DFT results

Task: estimate the PBEsol, at 300 K with vibrations result for rhombohedral Pd₃Tl₂Se₂ (R-3m, #166).
Answer: vibrationally corrected PBEsol equilibrium volume at 300 K 20.65 A^3/atom

Task: estimate the PBEsol, at 300 K with vibrations result for Zr3AlC2 MAX phase (P63/mmc).
Answer: vibrationally corrected PBEsol equilibrium volume at 300 K 15.76 A^3/atom

Q: What does PBEsol, at 300 K with vibrations give for Y2Au2Pb (P42/mnm)?
A: The vibrationally corrected PBEsol equilibrium volume at 300 K is 23.47 A^3/atom.

Task: estimate the PBEsol, at 300 K with vibrations result for hexagonal niobium disilicide.
Answer: vibrationally corrected PBEsol equilibrium volume at 300 K 14.51 A^3/atom
Experimentally, it has a volume of 14.60 Å³/atom (diffraction).

Task: estimate the PBEsol, at 300 K with vibrations result for tetragonal MgAl₂S₄ (magnesium thioaluminate) (I-42m, #121).
Answer: vibrationally corrected PBEsol equilibrium volume at 300 K 21.66 A^3/atom
When MgAl2S4 (Pnma) is measured, the volume is 19.10 Å³/atom (diffraction).

Q: What does PBEsol, at 300 K with vibrations give for orthorhombic Er₂NiSn₆ (Cmmm, #65)?
A: The vibrationally corrected PBEsol equilibrium volume at 300 K is 23.32 A^3/atom.

Task: estimate the PBEsol, at 300 K with vibrations result for rhombohedral Li₂PrBr₃ (R3m, #160).
Answer: vibrationally corrected PBEsol equilibrium volume at 300 K 22.78 A^3/atom

Task: estimate the PBEsol, at 300 K with vibrations result for spinel CuTi₂S₄ (Fd-3m, #227).
Answer: vibrationally corrected PBEsol equilibrium volume at 300 K 17.35 A^3/atom
Measurements on it find a volume of 17.89 Å³/atom (293 K, diffraction).